Pt6BeAl [Fm-3m]
functional: DFT (r2SCAN)
total magnetic moment per atom: 0.0 μB/atom

K3NaS2 [Ibam]
functional: HSEsol
computed band-gap energy: 2.9 eV

Tl2SnCl6 [Fm-3m]
functional: DFT (PBE)
average volume per atom: 30 Å³/atom
lab value: volume = 27.53 Å³/atom (diffraction)

NiAsS [Pca21]
functional: DFT (PBE)
total magnetic moment per atom: 0.0 μB/atom

CaWMoO7 [P1]
functional: hybrid DFT (HSE06)
computed smallest direct band-gap energy Eg,dir: 3.58 eV

Ra2HgBi2 [I4/mmm]
functional: r2SCAN+rVV10
D_calc: 7.26 g/cc
atomization energy per atom: 2.51 eV atom⁻¹
D(EF): 0.011 per eV per atom

BeB2O4 [Pm]
functional: DFT (r2SCAN)
D_calc: 3.18 g/cc
atomization energy per atom: 6.44 eV atom⁻¹

rhombohedral BaCeO3 [R-3c]
functional: DFT (PBE)
total magnetic moment per atom: 0.0 μB/atom

AgMnF3 [I4/mcm], start: r²SCAN
functional: DFT (r2SCAN)
r2SCAN mean-field band gap underlying one-shot GW: 0.57 eV

CaAl2Se4 [Cccm]
functional: HSEsol
total magnetic moment per atom: 0.0 μB/atom

KHg4Sb3 [R-3m]
functional: DFT (r2SCAN)
E_f: -0.1 eV atom⁻¹

HfAuGa [P-6m2]
functional: DFT (r2SCAN)
computed band-gap energy: 0.0 eV

KScP2O6 [P-31c]
functional: DFT (r2SCAN)
average volume per atom: 14 Å³/atom

Li4TiO4 [Cmcm]
functional: G0W0@r2SCAN
G0W0-corrected r2SCAN minimum direct band gap: 7.86 eV
G₀W₀/r²SCAN gap difference Eg(direct) − Eg(fundamental): 0.00 eV

PmAg5Zn [P42/mmc]
functional: DFT (r2SCAN)
remark: 4f moments left out
total magnetic moment per atom: 0.0 μB/atom

K2NiO2 [I4/mmm]
functional: DFT (r2SCAN)
shear modulus of elasticity: 16 GPa
Young's modulus: 42 GPa

Ra2TiTcO6 [Fm-3m]
functional: r2SCAN+U
D_calc: 8.55 g/cc

AlSbTe [Pm]
functional: r2SCANh
computed smallest direct band-gap energy Eg,dir: 1.87 eV
D_calc: 4.25 g/cc

AgHgSBr [P31]
functional: r2SCAN+rVV10
E_f: -0.3 eV atom⁻¹

Rb2TiSb2S6 [R-3]
functional: DD-r2SCANH with spin-orbit coupling
computed band-gap energy: 1.9 eV

ClOF3 [P212121]
functional: r2SCAN+rVV10
D_calc: 2.63 g/cc
decomposition energy (negative if stable): 6 meV/atom
atomization energy per atom: 1.96 eV atom⁻¹

B3AsO6 [C2]
functional: DFT (r2SCAN)
D_calc: 3.14 g/cc
decomposition energy (negative if stable): 8 meV/atom
atomization energy per atom: 6.06 eV atom⁻¹

CsAl2F7 [R-3m]
functional: DFT (PBE)
total magnetic moment per atom: 0.0 μB/atom

LuCoNi2B2 [P6/mmm]
functional: DFT (r2SCAN)
average volume per atom: 11 Å³/atom

TiTaNbMo [F-43m]
functional: r2SCAN+rVV10
D_calc: 10.34 g/cc
atomization energy per atom: 6.51 eV atom⁻¹
D(EF): 1.47 per eV per atom

SrBiO2I [Cmcm]
functional: r2SCAN+rVV10
total magnetic moment per atom: 0.0 μB/atom

thortveitite-type Y2Si2O7
functional: hybrid DFT (HSE06)
computed smallest direct band-gap energy Eg,dir: 6.63 eV
D_calc: 4.01 g/cc
decomposition energy (negative if stable): -21 meV/atom
lab value: density = 4.05 g/cm³ (keiviite, monoclinic, thortveitite group)

Eu2MgH2O2 [I4/mmm]
functional: r2SCAN+rVV10
maximum local moment m_max: 6.64 μ_B
saturation magnetization: 1.70 T
energetic preference for ferromagnetism over the lowest-lying alternative ordering: 8 meV per magnetic atom

LuY2H4 [P-3m1]
functional: DFT (r2SCAN)
D_calc: 5.82 g/cc
decomposition energy (negative if stable): 62 meV/atom
atomization energy per atom: 3.75 eV atom⁻¹
D(EF): 0.30 per eV per atom

K2CuMnCl6 [P4/m]
functional: r2SCAN+rVV10
E_f: -1.7 eV atom⁻¹

LiOH [P4/nmm], compare: structure
functional: RPBE
Eg (RPBE): 3.84 eV

EuGa2H8 [I-4]
functional: hybrid DFT (HSE06)
computed band-gap energy: 3.2 eV